Crystal	Symmetry	Case	Theory	Remark	Calculated E_gap [eV]	observed
CuInSi2O6	R3, rhombohedral	-0.5% biaxial strain in the (0001) plane	GW (G0W0 from r2SCAN)	-	2.15	-
RuTeCl	P-1	P-1 order with 62% unlike pairs	HSE06	doubtful: the cells may differ in a second way, such as a distortion that only some of them made, so their differences needn't come from the stated change	0.71	-
Cu3NbTe4	I-42m	-	AK13	-	0.00	-
MoSe2	C2/m	at 0.5 GPa	HSE06	-	0.00	MoSe2 (P63/mmc): band gap 1.1 eV (n-type)
Nb4CrOsB4	P4/m, tetragonal	-	HSE06	-	0.00	-
SrCu2O3	Cmmm, orthorhombic	-3% uniaxial strain along [001]	HSE06	-	0.00	-
NbCoNiAl	P4/nmm, tetragonal	-	PBEsol+DMFT	-	0.00	-
C6H6S6	P21/c	-	r2SCANh	-	3.23	-
TiFePtNi	P4mm, tetragonal	on the lattice of MnFePtNi	rSCAN	-	0.00	-
Sr2MgTe3	P-3m1, trigonal	P-3m1 order with 17% unlike pairs	DD-r2SCANH	-	2.35	-
BaCaCu8P4	C2/m, monoclinic	-0.75% biaxial strain in the (100) plane	HSE06	-	0.00	-
CaGaAlSe2TeS	P1	-	GW (G0W0 from r2SCAN)	-	3.50	-
Ruddlesden-Popper Ca3Ti2O7	-	at 20 GPa	r2SCAN	-	3.12	Ca3Ti2O7 (Cmc21) at ambient pressure: band gap 3.94 eV (single crystal, 300 K, optical absorption)
WAs	Cmcm	-1.5% biaxial strain in the (001) plane	SCAN	-	0.00	-
Mo3Hg	Pm-3n, cubic	-	HSE06	-	0.00	-
Co6N	P-31m, trigonal	no spin	LDA	-	0.00	-